MACE-MPA-0 (machine-learned potential) gives Al₂Cu₂Ti₃ [No. 107] (-4.5% biaxial strain in the (001) plane) a V/N of 14.4 Å3/atom.
GGA-PBEsol gives NiPtSi₂ [No. 26] (-1.2% uniaxial strain along [010]) a V/N of 13.3 Å3/atom.
GGA-PBE predicts that Ga₂Se₃ [No. 167] (at 2 GPa) has a V/N of 22.2 Å3/atom. Experiment gives Ga2Se3 (Cc) at ambient pressure a volume of 24.56 Å³/atom (diffraction).
PET-OMat-S (machine-learned potential) gives Ge3SiO8 [P2] (-1% biaxial strain in the (001) plane) a V/N of 9.0 Å3/atom.
PET-OMAD-S (machine-learned potential) gives InScO₃ [No. 161] (+1% biaxial strain in the (0001) plane) a V/N of 12.3 Å3/atom.
PET-OMat-S (machine-learned potential) predicts that TiNb₂Hf₂C₅ [No. 107] (at 4 GPa) has a V/N of 11.5 Å3/atom.
optB88-vdW gives 2H-MoTe₂ (-0.75% biaxial strain in the (0001) plane) a V/N of 26.3 Å3/atom. When unstrained MoTe2 (P63/mmc) is measured, the volume is 24.96 Å³/atom (diffraction).
PET-OMat-S (machine-learned potential) predicts that ordered Hf₀.₅Zr₀.₅ [No. 65] has a V/N of 22.6 Å3/atom.
PET-OMAD-S (machine-learned potential) predicts that SnSi₂O₆ [No. 5] (-0.75% biaxial strain in the (001) plane) has a V/N of 14.0 Å3/atom.
AM05 predicts that TiZrSr₂O₆ [No. 25] has a V/N of 13.2 Å3/atom.
DFT-LDA predicts that Heusler Co₂FeGe has a V/N of 10.9 Å3/atom.
PET-OMat-S (machine-learned potential) gives CuAl₂ [No. 164] a V/N of 14.7 Å3/atom. Experimentally, CuAl2 (I4/mcm) has a volume of 14.96 Å³/atom (diffraction).